Calculated properties

With r²SCAN+rVV10, we obtain for TiSnO<sub>4</sub> in P-42<sub>1</sub>m a cell volume per atom of 11 Å3/atom.

Calculations on Zr<sub>3</sub>TaN<sub>4</sub> in Pm-3m with r2SCAN yield a cell volume per atom of 12 Å3/atom.

Calculations on GdYPt in Pnma with r²SCAN+rVV10 yield a cell volume per atom of 25 Å3/atom.

With r2SCAN, we obtain for Cd2SiTe4 in I-42m a cell volume per atom of 35 Å3/atom.

Calculations on NbRh<sub>7</sub> in Fm-3m with r2SCAN yield a cell volume per atom of 14 Å3/atom.

Experiment gives Mn3ZnN (Pm-3m) a volume of 11.88 Å³/atom (diffraction). With r²SCAN+rVV10, we obtain for antiperovskite Mn3ZnN in Pm-3m a cell volume per atom of 12 Å3/atom.

With r2SCAN, we obtain for Nb6Mo5Os in Immm a cell volume per atom of 17 Å3/atom.

With r²SCAN+U, we obtain for Cu<sub>16</sub>MgCd<sub>7</sub>O<sub>32</sub> in I-4 a cell volume per atom of 11 Å3/atom.

With r2SCAN, we obtain for Hf<sub>3</sub>Ni<sub>2</sub>Rh<sub>3</sub>B in P-62m a cell volume per atom of 14 Å3/atom.

Measurements on La2(HPO3)3 (Pnma) find a volume of 12.57 Å³/atom (295 K, diffraction). With r2SCAN, we obtain for La<sub>2</sub>(HPO<sub>3</sub>)<sub>3</sub> in Pnma a cell volume per atom of 13 Å3/atom.

With HSE06, we obtain for CuTaO<sub>3</sub> in R-3c a cell volume per atom of 11 Å3/atom.

Calculations on V<sub>18</sub>Cr<sub>18</sub>Ge<sub>18</sub>C<sub>17</sub> in P-3m1 (spin-unpolarized) with r2SCAN yield a cell volume per atom of 11 Å3/atom.

Calculations on SmErO<sub>3</sub> in Pnma with r2SCAN yield a cell volume per atom of 14 Å3/atom.

With r2SCAN, we obtain for Ti<sub>4</sub>MnBi<sub>2</sub> in I4/mcm (spin-unpolarized) a cell volume per atom of 20 Å3/atom.

With r²SCAN+D4, we obtain for AuBi2 in P-3m1 a cell volume per atom of 28 Å3/atom.

With r²SCAN+U+rVV10, we obtain for Mg3FeO4 in C2/m a cell volume per atom of 9 Å3/atom.